First-principles data

Ag2CuPSe4 [I-4] | PET-MAD-S 1.6 (machine-learned potential) | volume: 23.4 Å³/atom
VMoSe₃Te [P3m1] | HSE06+D3(BJ) | volume: 19.8 Å³/atom
Cd4LaY [F-43m] | HSE03 | density of states N(E) averaged over approximately EF ± 0.2 eV: 0.671 states/eV per atom | Hill-averaged shear modulus GH: 28.54 GPa | Young's modulus (Voigt–Reuss–Hill average): 73.09 GPa | C11: 87.94 GPa | C12: 39.19 GPa | C44: 31.71 GPa
Ag3Ge [Pm-3m] | rSCAN | density of states N(E) averaged over approximately EF ± 0.2 eV: 0.303 states/eV per atom | mean Fermi velocity ⟨vF⟩: 10.96 10⁵ m/s
MgLaCuGa2 [I-4m2] | PBEsol | C33: 104.9 GPa | C44: 51.48 GPa | free-carrier plasma energy averaged over all directions: 4.863 eV | ωp (basal plane): 4.531 eV | c-axis unscreened plasma energy: 5.468 eV | product of resistivity and electron mean free path, averaged over directions: 14.07 10⁻¹⁶ Ω m²
Y₂CoPtC [P4/mmm] | HSE06 | volume: 17.4 Å³/atom
L12 Ni₃Sn | PBEsol | density of states N(E) averaged over approximately EF ± 0.2 eV: 0.693 states/eV per atom | mean Fermi velocity ⟨vF⟩: 1.484 10⁵ m/s | product of resistivity and electron mean free path, averaged over directions: 28.55 10⁻¹⁶ Ω m²
NbRhSi [F-43m] | WC | reciprocal of the direction-averaged inverse hole effective mass: 0.386 m0
TiMo₂Ir [F-43m], using the TiMo₂Al cell parameters | r2SCAN | λ: 0.769 | mean free path of electrons at room temperature: 2.432 nm
MgCd₃O₄ [P-43m], +1.5% strain applied along the [110] axis | PBEsol | volume: 15.0 Å³/atom
Ca₂Al₂S₅ [Ima2] | MS-B86bl | formation energy: -1.48 eV atom⁻¹
Mg₅ZnTe₆ [P-31m], -1% strain applied along the [0001] axis | HISS+SOC | calculated smallest direct gap: 0.486 eV | strain energy per atom: 0.725 meV/atom | σ (uniaxial, tension positive): -0.903 GPa
SiCl₃ [R-3], pressurized to 4 GPa | LDA | volume: 21.0 Å³/atom
SrMn₂P₂ [P-3m1] | PBEsol+U+SOC | net magnetic moment μ: 0.70 μB/atom
YTi₂InC [P4/mmm] | PBEsol+DMFT | calculated bandgap: 0.00 eV
AgSn₂Bi₃ [Cc] | r2SCAN | mean separation ⟨d⟩ between silver and its 4 closest neighbors: 2.805 Å
Zr₃AgZn₂ [P4/mmm], -0.8% equibiaxial strain in (001) | PBEsol | calculated bandgap: 0.00 eV
Ca₂Zn₂O₂SeTe [P3m1] | r2SCAN (remark: doubtful) | lattice thermal conductivity κL along c at room temperature: 2.575 W/(m·K)
HfZrSi₂O₈ [I-4] | PBEsol | lowest ω_opt(Γ) (< 0 if imaginary): 169.8 cm^-1 | Tr(κL)/3 at room temperature: 13.00 W/(m·K) | κph(300 K) perpendicular to the c axis: 14.44 W/(m·K) | lattice thermal conductivity κL along c at room temperature: 10.12 W/(m·K) | isotopically pure lattice thermal conductivity κ_pure at room temperature, averaged over x, y and z: 13.12 W/(m·K)
In₃GaAs₃Sb [Pm], -1.5% strain applied along the [001] axis | SOGGA11 | calculated bandgap: 0.00 eV
Mg3CdO4 [C2/m], on the lattice of Mg3ZnO4 | HSE06 | calculated bandgap: 4.59 eV
Ag₂LiRhH₆ [Fm-3m] | PBEsol | formation energy: -0.03 eV atom⁻¹
KHF₂ [R-3m] | HSE06 (remark: doubtful: it includes the strain energy of another functional's geometry) | formation energy: -2.37 eV atom⁻¹ [lab value: KHF2 (I4/mcm): formation enthalpy = -927.8 kJ/mol, or -2.404 eV/atom (298.15 K, evaluated thermochemical table)]
Nb₃Ta₂Mo₂ [R-3m] | HSE06 | calculated bandgap: 0.00 eV
In₅AlP₄Sb₂ [P3m1], +1.5% strain along the [1-100] axis, no transverse cell relaxation | r2SCAN+D3(BJ)-ATM+SOC | strain energy per atom: 1.977 meV/atom | σ (uniaxial, tension positive): 1.518 GPa
MgZnY4Sc2N2 [I4/mmm] | HSE06 | density of states N(E) averaged over approximately EF ± 0.4 eV: 0.450 states/eV per atom | Hill-averaged shear modulus GH: 63.30 GPa | Young's modulus (Voigt–Reuss–Hill average): 153.0 GPa | maximum zone-centre phonon frequency ω_max of the modelled cell: 513.4 cm^-1 | Hill-averaged Poisson ratio: 0.209 | polycrystalline longitudinal sound velocity: 6.190 km s⁻¹
Mg2ZnCdSe4 [Cm] | r2SCAN | εs: 8.1
InGa₂P₂As [Cm] | HISS | calculated smallest direct gap: 2.103 eV
YLaAl₂O₆ [R-3] | r2SCAN | lowest ω_opt(Γ) (< 0 if imaginary): 116.6 cm^-1 | average high-frequency dielectric constant: 3.355 | isotropically averaged refractive index n(λ → ∞): 1.832 | refractive index difference ne − no: 0.055
zinc-blende MgSe, -2.25% equibiaxial strain in (110), other strain components zero | r2SCAN | mean NN distance: 2.530 Å | minimum first-shell distance around Se: 2.530 Å | maximum first-shell Se–neighbour separation r_max: 2.537 Å
K2MgCdP2 [P-4m2] | PBEsol | formation energy: -0.52 eV atom⁻¹
AgP₂ [P2₁/c] | HSE06 | calculated bandgap: 1.26 eV